Computed values

At the HSE06+D3(BJ) level, Zr2SnS6 (C2/m) shows a formation energy per atom of -1.41 eV atom⁻¹.

At the HSE06 level, Ti2N (P-31m) (remark: doubtful: it includes the strain energy of another functional's geometry) shows a formation energy per atom of -1.35 eV atom⁻¹. Experiment gives Ti2N (P42/mnm) a formation enthalpy of -397.4 kJ/mol (handbook value quoted as experimental).

At the PET-OMat-S (machine-learned potential) level, KLi2SbSe4 (I-42m) shows a formation energy per atom of -0.82 eV atom⁻¹.

At the LDA level, Ir5CuAl4 (P4/mmm) (remark: doubtful: it includes the strain energy of another functional's geometry) shows a formation energy per atom of -0.73 eV atom⁻¹.